DFT results

[MS2] Cr₂(SO₄)₃ (chromium(III) sulfate) (R-3): cell length a = 8.131 Å, c lattice constant = 22.094 Å [measured: a = 8.124, c = 21.944 Å (diffraction)]
[B3LYP] Ba₄Ge₃S₉Cl₂ (P6₃): cell length a = 10.159 Å, c lattice constant = 12.355 Å [measured: a = 9.82, c = 12.054 Å (293 K, diffraction)]
[r2SCAN] Pb₄Ga₄GeS₁₂ (P-42₁c): cell length a = 12.799 Å, c lattice constant = 6.204 Å [measured: a = 12.673, c = 6.128 Å]
[PBEsol] InPS₄ (I-4): cell length a = 5.657 Å, c lattice constant = 8.957 Å [measured: a = 5.6, c = 9.02 Å (structure determination)]